With DFT-PBE, we obtain for NdFeCo4Si3 [Cmcm] a lattice parameter a of 3.846 Å, a lattice parameter b of 12.12 Å and a lattice constant c of 10.84 Å.
With PBE+U, we obtain for GdCu4Ga4Al4 [I4/mmm] a lattice parameter a of 8.783 Å and a lattice constant c of 5.294 Å.
Calculations on ScGaIn2O6 [R3] with DFT-PBEsol yield a lattice parameter a of 5.335 Å, a lattice constant c of 14.23 Å, a crystallographic density Dx of 6.254 g/cc, an average distance from each atom to its closest neighbor of 2.032 Å, a min. Ga–1NN distance of 1.966 Å and a distance from gallium to the furthest atom in its first coordination sphere of 2.089 Å.
With DFT-PBE, we obtain for Sn2GeTe3 [P-3m1] a lattice parameter a of 4.429 Å, a lattice constant c of 10.87 Å, a crystallographic density Dx of 6.229 g/cc and an average distance from each atom to its closest neighbor of 3.111 Å.
Calculations on Pt3PdGe4 [Pm] (-2% uniaxial strain along [010]) with DFT (r2SCAN) yield a lattice parameter a of 5.806 Å, a lattice parameter b of 3.612 Å, a lattice constant c of 6.207 Å, a crystallographic density Dx of 12.53 g/cc, an average distance from each atom to its closest neighbor of 2.490 Å and a min. Pd–1NN distance of 2.492 Å.
With DFT-PBEsol, we obtain for SiGe [P-3m1] a lattice parameter a of 3.916 Å, a lattice constant c of 12.92 Å, a crystallographic density Dx of 3.900 g/cc, an average distance from each atom to its closest neighbor of 2.390 Å, a min. Ge–1NN distance of 2.402 Å and a distance from germanium to the furthest atom in its first coordination sphere of 2.465 Å.
With DFT-PBEsol, we obtain for BaPbZr2O6 [Cm] a lattice parameter a of 5.947 Å, a lattice parameter b of 5.881 Å, a lattice constant c of 8.328 Å, a crystallographic density Dx of 7.102 g/cc, an average distance from each atom to its closest neighbor of 2.153 Å and a conventional-cell β of 90.18 °.
With DFT-PBEsol, we obtain for ordered Mg0.5Zn0.5O [C2/m] a lattice parameter a of 9.957 Å, a lattice parameter b of 3.003 Å, a lattice constant c of 5.187 Å, a crystallographic density Dx of 5.292 g/cc, an average distance from each atom to its closest neighbor of 2.109 Å and a conventional-cell β of 100.0 °.
Calculations on CoRh4Al5 [P4/m] (external pressure of 20 GPa) with DFT-PBEsol yield a lattice parameter a of 6.405 Å, a lattice constant c of 2.874 Å, a crystallographic density Dx of 8.526 g/cc, an average distance from each atom to its closest neighbor of 2.454 Å, a min. Co–1NN distance of 2.422 Å and a distance from cobalt to the furthest atom in its first coordination sphere of 2.422 Å.
Calculations on rock-salt niobium(III) nitride (external pressure of 3 GPa) with DFT-PBEsol yield a lattice parameter a of 4.366 Å, a crystallographic density Dx of 8.535 g/cc, an average distance from each atom to its closest neighbor of 2.183 Å, a min. Nb–1NN distance of 2.183 Å, a distance from niobium to the furthest atom in its first coordination sphere of 2.183 Å and a ΔV/V0 of -0.877 %. As measured, NbN (cubic, Fm-3m) at ambient pressure has a = 4.39 Å (298 K) and a density of 8.47 g/cm³ (298 K).
Calculations on Ru2PtNi [P2/m] (external pressure of 5 GPa) with DFT-PBEsol yield a lattice parameter a of 4.519 Å, a lattice parameter b of 2.646 Å, a lattice constant c of 4.572 Å, a crystallographic density Dx of 14.64 g/cc, an average distance from each atom to its closest neighbor of 2.618 Å and an average nearest-neighbor distance at the 12-coordinate Pt site of 2.635 Å.
Calculations on a 2D sheet of indium(II) selenide (uniaxially strained by +1% along a shortest lattice vector) with DFT-PBEsol yield a lattice parameter a of 4.043 Å, a lattice parameter b of 11.03 Å, an average distance from each atom to its closest neighbor of 2.649 Å, a thickness d from the bottommost to the topmost atom of 3.358 Å, a min. In–1NN distance of 2.649 Å and a distance from indium to the furthest atom in its first coordination sphere of 2.756 Å.
Calculations on KSn4P3O12 [R3c] ((0001) plane strained biaxially by +1.2%) with DFT-PBE yield a lattice parameter a of 10.22 Å, a lattice constant c of 25.09 Å, a crystallographic density Dx of 3.510 g/cc, an average distance from each atom to its closest neighbor of 1.738 Å, a min. O–1NN distance of 1.553 Å and a distance from oxygen to the furthest atom in its first coordination sphere of 1.560 Å. In experiments on unstrained KSn4P3O12 (R3c), the density is 3.999 g/cm³ (X-ray density, X-ray diffraction). In experiments on unstrained KSn4P3O12 (R3c), a = 9.734, c = 24.475 Å (293 K, diffraction).
With DFT (r2SCAN), we obtain for Zn3S2Se [P3m1] (+4.5% biaxial strain in the (0001) plane) a lattice parameter a of 4.048 Å, a lattice constant c of 18.50 Å, a crystallographic density Dx of 4.291 g/cc, an average distance from each atom to its closest neighbor of 2.374 Å, a min. Se–1NN distance of 2.454 Å and a distance from selenium to the furthest atom in its first coordination sphere of 2.472 Å.
Calculations on lanthanum sesquioxide [P6/mmm] ((0001) plane strained biaxially by +2%) with DFT-PBEsol yield a lattice parameter a of 6.425 Å, a lattice constant c of 3.226 Å, a crystallographic density Dx of 4.690 g/cc, an average distance from each atom to its closest neighbor of 2.458 Å, a min. O–1NN distance of 2.458 Å and a distance from oxygen to the furthest atom in its first coordination sphere of 2.458 Å. As measured, unstrained La2O3 (P-3m1) has a density of 6500 kg/m³.
Calculations on CaCo2SnO6 [R32] (external pressure of 9 GPa) with DFT-PBEsol yield a lattice parameter a of 5.214 Å, a lattice constant c of 11.97 Å, a crystallographic density Dx of 6.588 g/cc, an average distance from each atom to its closest neighbor of 1.917 Å, a min. Sn–1NN distance of 2.054 Å and a distance from tin to the furthest atom in its first coordination sphere of 2.054 Å.
With DFT-PBE, we obtain for TaNb2 [Fmmm] ((001) plane strained biaxially by -2.4%) a lattice parameter a of 3.231 Å, a lattice parameter b of 4.585 Å, a lattice constant c of 14.49 Å, a crystallographic density Dx of 11.34 g/cc, an average distance from each atom to its closest neighbor of 2.805 Å and a min. Nb–1NN distance of 2.805 Å.
Calculations on Cd7S6Se [R3m] with DFT-PBE yield a lattice parameter a of 4.221 Å, a lattice constant c of 72.43 Å, a crystallographic density Dx of 4.718 g/cc, an average distance from each atom to its closest neighbor of 2.575 Å, a min. Cd–1NN distance of 2.563 Å and a distance from cadmium to the furthest atom in its first coordination sphere of 2.679 Å.
With DFT-PBE, we obtain for Cr [Im-3m] (remark: doubtful) a lattice parameter a of 2.850 Å, a crystallographic density Dx of 7.461 g/cc and an average distance from each atom to its closest neighbor of 2.468 Å. Experiment gives it a = 2.88 Å (bcc, 298 K) and a density of 7.2 g/cm³ (bcc).
Calculations on HfZrTi2O8 [C2/m] (+1% biaxial strain in the (100) plane) with DFT (r2SCAN) yield a lattice parameter a of 9.317 Å, a lattice parameter b of 6.285 Å, a lattice constant c of 4.764 Å, a crystallographic density Dx of 5.874 g/cc, an average distance from each atom to its closest neighbor of 1.995 Å and a min. Hf–1NN distance of 2.060 Å.
With DFT-PBE, we obtain for Tb2Co21B6 [Fm-3m] a lattice parameter a of 10.67 Å.
Calculations on MgSnO2 [P4mm] with PBE+D3(BJ) yield a lattice parameter a of 3.865 Å, a lattice constant c of 4.572 Å, a crystallographic density Dx of 4.255 g/cc and an average distance from each atom to its closest neighbor of 2.056 Å.
Calculations on beta-tin Si [I41/amd] with DFT-PBEsol yield a lattice parameter a of 4.769 Å, a lattice constant c of 2.643 Å, a crystallographic density Dx of 3.104 g/cc, an average distance from each atom to its closest neighbor of 2.474 Å, a min. Si–1NN distance of 2.474 Å and a distance from silicon to the furthest atom in its first coordination sphere of 2.643 Å. In the lab, Si (α) shows a density of 2.33 g/cm³ (298 K).
With PBE+U, we obtain for Zn2CrFe3O8 [R-3m] a lattice parameter a of 6.028 Å and a lattice constant c of 14.75 Å.